Simulation summary

formula & space group & system & functional & remark & cell volume per atom [Å³ per atom] & expt. \\
\hline
Ba3Ti2O7 & I4/mmm & - & DFT-PBEsol & - & 14.0 & - \\
BC8 elemental silicon & - & - & GFN1-xTB (tight binding) & - & 20.2 & volume 18.26 Å³/atom (diffraction) \\
CsBiSTe & R3m & - & DFT-r2SCAN & - & 35.8 & - \\
ZnSnSSe & P2/m & - & PET-OMAD-S (machine-learned potential) & - & 20.8 & - \\
Na$_2$LiInBr$_2$Cl$_4$ & #1 & uniaxial strain ∥ [100]: -1.6% & PET-OMat-S (machine-learned potential) & - & 27.7 & - \\
calcium silver zinc silicide CaAgZnSi$_2$ & #119 & biaxial ε$_∥$ = -1.5%, (001) plane & OFR2 & - & 17.7 & - \\
intermetallic BaIr$_2$Ni & #166 & - & DFT-r2SCAN & - & 23.0 & - \\
intermetallic ScPdAg & #107 & - & DFT (LDA) & - & 16.6 & - \\
zirconium iridium antimonide ZrIrSb & #216 & - & DFT-r2SCAN & - & 21.1 & - \\
cesium silver bromide CsAg$_3$Br$_4$ & #221 & - & DFT-r2SCAN & - & 30.9 & - \\
HfMo2Si2C5 & P3m1 & - & vdW-DF3-opt2 & - & 12.3 & - \\
KAu$_2$SbSe$_4$ & #121 & - & BEEF-vdW & doubtful: it relaxed to a cell whose proportions differ from the given one's by over 8% & 30.1 & - \\
hafnium vanadium boride HfV$_3$B$_8$ & #191 & - & TM & - & 8.2 & - \\
gallium aluminum phosphide GaAl$_5$P$_6$ & #115 & at 4 GPa & DFT-PBEsol & - & 19.6 & - \\
ordered Si$_{2.5}$Ge$_{1.5}$C & #160 & at 4 GPa & r2SCAN+SOC & - & 16.0 & - \\
intermetallic SnPb & #123 & - & DFT (LDA) & - & 27.4 & - \\